PET-OMAD-S (machine-learned potential) run on Mg3ZnCd2S4Se2 (P1) finished: formation enthalpy = -1.01 eV/atom
r2SCAN run on VPd5Te (P4/mmm), uniaxial strain ∥ [001]: -1.5% finished: electronic DOS in a window of about ±0.4 eV centered on the Fermi energy = 0.716 states/eV per atom, maximum site-projected spin moment = 1.900 Bohr magnetons
rVV10 run on ordered Mg0.5Cd0.5Cl (C2/m) (remark: without LO-TO splitting) finished: highest optical phonon frequency at Γ = 356 cm-1
PBEsol run on CaK2Se2 (P-3m1), +0.8% biaxial strain parallel to (10-10) (remark: doubtful) finished: hole effective mass (harmonic mean over directions) = 2.310 m_0
r2SCAN run on cubic perovskite LiTaO3 finished: V/N = 12.1 Å³ per atom [experimental value: LiTaO3 (R3c): volume 10.57 Å³/atom (293 K, diffraction)]
LDA run on ZnAl2HfN4 (Pm) (remark: doubtful: it includes the strain energy of another functional's geometry) finished: formation enthalpy = -1.38 eV/atom
HSE12 run on ordered Al0.8Ga0.2N (I-4m2) finished: calculated band-gap energy = 4.83 eV
MACE-MPA-0 (machine-learned potential) run on PbZrS3 (Pm-3m) finished: Voigt–Reuss–Hill shear modulus = 23.10 GPa, Young's modulus E in the Hill approximation = 62.05 GPa, c11 = 119.5 GPa, c12 = 38.99 GPa, c44 = 15.65 GPa, polycrystalline Poisson's ratio ν (Hill average) = 0.343
PBEsol run on Mg2LaNi9 (R-3m) finished: V/N = 13.2 Å³ per atom
N12 run on CdSn3O4 (P4mm), on the lattice of MgSn3O4 finished: calculated band-gap energy = 0.00 eV
PET-OMAD-S+D3(BJ) (machine-learned potential) run on ordered AgAl0.25Ga0.75Te2 (P1) finished: formation enthalpy = -0.11 eV/atom
PBEsol run on Ti3SiC (Pm-3m) finished: formation enthalpy = -0.67 eV/atom
SevenNet-l3i5 (machine-learned potential) run on PdPt3Si8 (Pm-3m) finished: softest optical mode frequency at q = 0 (negative if unstable) = 93.32 cm-1
WC run on Ag4SiCSe6 (Pm) finished: calculated band-gap energy = 0.00 eV
PBEsol run on Y2IrPd3 (R-3m) finished: electronic DOS in a window of about ±0.2 eV centered on the Fermi energy = 0.759 states/eV per atom
r2SCAN run on TaTiSi (P4/nmm), with the lattice vectors of ZrTiSi finished: electronic DOS in a window of about ±0.2 eV centered on the Fermi energy = 0.539 states/eV per atom